DFT results

Crystal, Symmetry, Functional, "Bandgap (r2SCAN, SOC included) [eV]", lab value
Na2Nb4O11, R-3c, r2SCAN+SOC, 3.14, Na2Nb4O11 (C2/c): band gap 3.6 eV (powder)
trigonal As1 O1 Sr1 Zn1, P-3m1, r2SCAN+SOC, 0.23, -
cubic barium zirconium sulfide (BaZrS3), Pm-3m, r2SCAN+SOC, 0.75, "BaZrS3 (distorted perovskite, Pnma): band gap 1.81 eV (ceramic, 300 K, photoluminescence)"
orthorhombic Cu2 K1 Nb1 S4, Ama2, r2SCAN+SOC, 1.94, -
tetragonal Ag1 Al1 I4, I-4, r2SCAN+SOC, 3.32, -
orthorhombic Li1 O4 Pt1 Rh1, Imma, r2SCAN+SOC, 1.50, -
trigonal Cu2 Mg2 P4 Sr3, P-3m1, r2SCAN+SOC, 0.48, -
orthorhombic Ag1 S3 Sr1 Y1, Pnma, r2SCAN+SOC, 2.11, -
monoclinic Hg2 N1 O4, P21/c, r2SCAN+SOC, 1.85, -
hexagonal Ge1 Li8 O6, P63cm, r2SCAN+SOC, 4.38, -
trigonal As2 Ba1 O8 Sn1, P-3, r2SCAN+SOC, 3.62, -
hexagonal indium(III) telluride (In2Te3), P61, r2SCAN+SOC, 0.98, "In2Te3 (α, F-43m): band gap 1.1 eV (298 K)"
tetragonal Ba2 Ca2 Sb2 Se1, I4/mmm, r2SCAN+SOC, 0.69, -
trigonal H8 La1 Mg2 Mn1, P-3m1, r2SCAN+SOC, 1.15, -
monoclinic S3 Sr1 Te1, P21/m, r2SCAN+SOC, 0.58, -
tetragonal F6 K1 Rb2 Rh1, I4/m, r2SCAN+SOC, 2.68, -
orthorhombic C1 K3 Mg1 O7 P1, Pmmn, r2SCAN+SOC, 5.45, -
K2TeS4, C2/m, r2SCAN+SOC, 1.81, -
monoclinic Nb1 Ru2 Sb2 Ta1, Pm, r2SCAN+SOC, 0.63, -
trigonal Ac2 O2 Se1, P-3m1, r2SCAN+SOC, 2.60, -
LiH, Fm-3m, r2SCAN+SOC, 3.63, -
orthorhombic calcium tartrate (CaH4C4O6), C2221, r2SCAN+SOC, 5.22, -
rhombohedral At1 La1 Li2 O6, R-3, r2SCAN+SOC, 2.00, -
monoclinic C14H19NO2, P21, r2SCAN+SOC, 3.25, -